Crystal  Symmetry  System  Theory  Remark  Result  observed
CrN3Ti2  Immm  (001) facet, 4.4-Å-thick slab  PBEsol  -  density of states within about 0.2 eV of the Fermi energy 0.690 states/eV per atom; spin polarization ratio near the Fermi energy 35.67 %; highest spin moment of any atom 1.969 μB  -
As2S6TiTl2  P-3  (10-10) facet, 17.2-Å-thick slab  PBE  -  ionisation energy 5.4 eV  -
CSi  P3m1  Al_Si defect (site 2 of 5), 1 out of 20  PBEsol  -  unit cell dimension a 3.090 Å; lattice parameter c 12.69 Å; mean dopant-site bond length (CN = 4) 1.980 Å; volume change per atom 0.804 %  -
GeH  P-3m1  freestanding sheet, N = 3 layers  LDA  -  directionally averaged hole effective mass (harmonic mean) 0.099 m_e  -
Pt3SSe7Ti  Pm  neutral S_Pt defect (next to 2 S and 4 Se), 24-atom simulation cell, with respect to the elemental phases  PBE+D3(BJ)  -  formation enthalpy 1.8 eV  -
ordered CsI0.5Br0.5  P4/mmm  Se_Br defect, 1 out of 8  PBEsol  -  net spin magnetisation per cell 0.997 μB  -
AlHO2  -  freestanding sheet  PBEsol  -  electron affinity 1.4 eV  -
Co2Fe2Ni3Pt  I4mm  -  PBEsol  -  mean atomic volume 11 A^3/atom  -
rock-salt NTi  Fm-3m  (001) facet, 8.4-Å-thick slab  AM05  -  work function 2.6 eV  NTi (Fm-3m): work function 3.74 eV
PtRh  P4/mmm  (101) facet, 6.8-Å-thick slab  PBE  -  surface formation energy 1.8 J m-2  -
CZr  -  (001) surface slab, ~9 Å thick, outermost Zr replaced by V  PBEsol  -  density of states within about 0.2 eV of the Fermi energy 0.333 states/eV per atom  -
BN  P-6m2  freestanding sheet, N = 3 layers  LDA  -  calculated electronic band gap 4.3 eV  BN (P-6m2): optical gap 5.83 eV (film, 1 layer, UV-vis absorption)
ordered Hg0.5Zn0.5Te  R3m  Al_Zn defect, 1 out of 7  r2SCAN+D4  -  energy of substitution 1.0 eV  -
CrCuFeNi  P4mm  (110) facet, 5.2-Å-thick slab  PBE  doubtful  density of states within about 0.2 eV of the Fermi energy 0.981 states/eV per atom; spin polarization ratio near the Fermi energy -27.91 %; highest spin moment of any atom 3.070 μB  -
ordered GaP0.25As0.5Sb0.25  Pmm2  -  PBE  -  effective mass of electrons 0.04 m_e  -
PtTe2  -  freestanding sheet  HSE06@PBE  -  electron affinity 3.8 eV  -
ordered In0.5Al0.5P0.5As0.5  Pmm2  neutral As_In defect, 32-atom simulation cell, with respect to the elemental phases  PBE  -  formation enthalpy 1.6 eV  -
ThN  -  (001) film, about 13 Å thick, with Y for the outermost Th  PBEsol  -  density of states within about 0.2 eV of the Fermi energy 0.218 states/eV per atom  -
Ga2LiPd  Fm-3m  Cu_Pd defect, 1 out of 8  PBEsol  -  energy of substitution 1.3 eV  -
PtPdSi  I-4m2  Au substituting for Pt, under +3% of biaxial strain in the (001) plane, 1 in 8  PBEsol  -  density of states within about 0.4 eV of the Fermi energy 0.379 states/eV per atom  -
ordered Al0.5In0.5CuO2  P-3m1  (11-20) facet, 4.7-Å-thick slab  HSE06  -  ionisation energy 5.2 eV  -
NiPtSi2  Pmc21  (010) facet, 5.9-Å-thick slab  PBEsol  -  density of states within about 0.2 eV of the Fermi energy 0.636 states/eV per atom  -
ordered In0.5Ga0.5As0.5Sb0.5  R3m  Te_As defect (next to 1 Ga and 3 In), with 12.5% tellurium  PBE  -  density of states within about 0.4 eV of the Fermi energy 0.112 states/eV per atom  -
ordered SnS1.75Se0.25  P3m1  neutral Vac_S defect (site 7 of 7), 36-atom simulation cell  HSE06  -  calculated largest gap near EF 1.386 eV; calculated HOMO-LUMO gap 1.386 eV  -
CuLiS  P63/mmc  (11-20) facet, 3.9-Å-thick slab  B3LYP  -  electron affinity 1.3 eV  -
CoNiSi4  P4/mmm  neutral Vac_Ni defect, 24-atom simulation cell  LDA  -  density of states within about 0.4 eV of the Fermi energy 0.256 states/eV per atom  -
SSr  -  (001) surface slab, ~9 Å thick, outermost Sr replaced by Ca  LDA  -  electron affinity 2.9 eV  -
GeS4Sb2  R3m  Mg_Sb defect (site 1 of 2), 1 out of 8  rVV10  -  unit cell dimension a 3.887 Å; lattice parameter c 38.29 Å; mean dopant-site bond length (CN = 6) 2.684 Å; volume change per atom -1.732 %  -
BaPtP  P213  neutral Ba vacancy, 24-atom cell  LDA  -  density of states within about 0.4 eV of the Fermi energy 0.384 states/eV per atom  -
delta-NW  P-6m2  Ta_W defect, 1 out of 18  PET-OMat-S (machine-learned potential)  -  energy of substitution -2.1 eV  -
Al2S3  R-3c  (0001) facet, 5.4-Å-thick slab  PET-OMat-S (machine-learned potential)  -  surface formation energy 0.4 J m-2  -
ordered Si0.5Ge1.5N2O  P1  neutral Vac_Ge defect (site 1 of 3), 30-atom simulation cell  HSE06@PBE  doubtful  calculated largest gap near EF 1.767 eV  -